Within LDA, InBN2 in Pmmn is found to have a conduction-band effective mass of 0.25 m_e.
Within PBEsol, the bismuth antimonide Bi$_3$Sb$_5$ in R3m is found to have a G$_{VRH}$ of 26.03 GPa, a Young's modulus E in the Hill approximation of 65.26 GPa, a C11 of 93.56 GPa, a C12 of 29.23 GPa, a C13 of 28.55 GPa and a C33 of 52.90 GPa.
Within MACE-MPA-0 (machine-learned potential), ZrNbTi2O8 in C222 (+0.8% biaxial strain in the (010) plane) is found to have an energy relative to the unstrained structure of 1.081 meV atom⁻¹ and an average in-plane stress (σ$_{xx}$ + σ$_{yy}$)/2 (tensile > 0) of 1.606 GPa.
NbRu$_2$Al intermetallic in P4/mmm (+2.4% strain along the [100] axis, no transverse cell relaxation) was studied in MACE-MPA-0 (machine-learned potential), where its energy relative to the unstrained structure equals 10.63 meV atom⁻¹ and its applied uniaxial stress (σ > 0 for tension) equals 9.139 GPa.
Co3Sn2S2 in R-3m was studied in r²SCAN, where its largest single-site spin moment (m$_{max}$) equals 0.427 Bohr magnetons. Experimentally, it has an ordered moment of 0.3 μB (rhombohedral shandite, for Co, earlier transport measurements as cited).
Within PBE, SrV$_{12}$Mn$_{16}$ intermetallic in I$\bar{4}$2m is found to have a magnetic moment of 0.00 μB per atom.
Within PBEsol, SnSi2O6 in C222 is found to have a V/N of 16.2 Å³/atom.
CuPt-ordered Ga$_2$PAs (biaxially strained by -1.5% in the (11$\bar{2}$0) plane) was studied in GFN1-xTB (tight binding) (remark: without LO-TO splitting), where its highest-frequency Γ mode without LO–TO splitting equals 319 cm⁻¹.
Within HSE06@PBE, BaPbHf2O6 in P4/mmm (+5.4% shear strain between [100] and [001]) is found to have a theoretical band gap of 4.70 eV.
Within r2SCAN+rVV10, MgMnO2 in C2/m is found to have a magnetic moment of 0.00 μB per atom.
Within SevenNet-l3i5 (machine-learned potential), the indium gallium phosphide InGaP$_2$ in P$\bar{4}$m2 is found to have a V/N of 23.6 Å³/atom.
trigonal In4TeSeS2 in P3m1 ((0001) biaxial strain, ε = +1%) was studied in PET-MAD-S 1.6+D3(BJ) (machine-learned potential), where its V/N equals 29.6 Å³/atom.
Within r²SCAN, the hafnium zirconium nitride HfZr$_3$N$_4$ in C2/m (+2.4% uniaxial strain parallel to [010]) is found to have an a-axis lattice constant of 10.63 angstrom, a lattice parameter b of 3.306 angstrom, a c of 5.571 angstrom, a density ρ of 8.749 g cm⁻³, an average distance from each atom to its closest neighbor of 2.261 angstrom and a shortest center-to-vertex distance in the Zr coordination polyhedron of 2.287 angstrom.
Within r2SCAN+D3(BJ), Ba$_2$AuSbS$_4$ in Pmmm (pressurized to 0.5 GPa) is found to have a V/N of 27.9 Å³/atom.
Cd$_6$B$_2$C$_3$O$_3$ in Pmm2 was studied in LDA, where its E$_{form}$ equals 0.11 eV/atom.
Within PW91, Mg$_2$SSe in Ima2 is found to have an E$_{form}$ of -1.37 eV/atom.
beta-NiZn in Pm$\bar{3}$m was studied in LDA (VWN), where its theoretical band gap equals 0.00 eV.
Al$_5$P$_3$As$_2$ in R3m was studied in PET-OMat-S+D3(BJ) (machine-learned potential), where its V/N equals 21.2 Å³/atom.
Within PBE, Na$_4$Au$_2$SbAs in Amm2 is found to have a harmonic mean of the directional hole effective masses of 0.303 m_e.
the magnesium manganese zinc nitride MgMnZnN$_3$ in Cc (biaxially strained by +1.2% in the (100) plane) was studied in PBE, where its D(E) averaged from about 0.4 eV below to about 0.4 eV above E$_F$ equals 0.225 states/eV per atom, its spin polarization around the Fermi energy equals 22.55 %, its largest single-site spin moment (m$_{max}$) equals 1.513 Bohr magnetons, its energy relative to the unstrained structure equals 2.251 meV atom⁻¹ and its average in-plane stress (σ$_{xx}$ + σ$_{yy}$)/2 (tensile > 0) equals 2.962 GPa.
Within PBEsol, GeTi$_2$C$_2$Sn in P3m1 is found to have a D(E) averaged from about 0.2 eV below to about 0.2 eV above E$_F$ of 0.459 states/eV per atom.
Within rSCAN, a sheet of Nb2Mo2S5Se3 is found to have a theoretical band gap of 0.00 eV.
Within vdW-DF-cx, the lithium copper manganese oxide Li$_2$CuMn$_3$O$_8$ in R3m is found to have a D(E) averaged from about 0.4 eV below to about 0.4 eV above E$_F$ of 0.264 states/eV per atom, a spin polarization around the Fermi energy of 80.84 % and a largest single-site spin moment (m$_{max}$) of 2.594 Bohr magnetons.
the scandium oxide Sc$_2$O$_3$ in R$\bar{3}$c (-2% uniaxial strain parallel to [0001]) was studied in PBEsol (remark: without LO-TO splitting), where its highest-frequency Γ mode without LO–TO splitting equals 642 cm⁻¹. Experiment gives unstrained Sc2O3 (Ia-3) a highest zone-centre phonon of 669 cm⁻¹ (powder, Raman).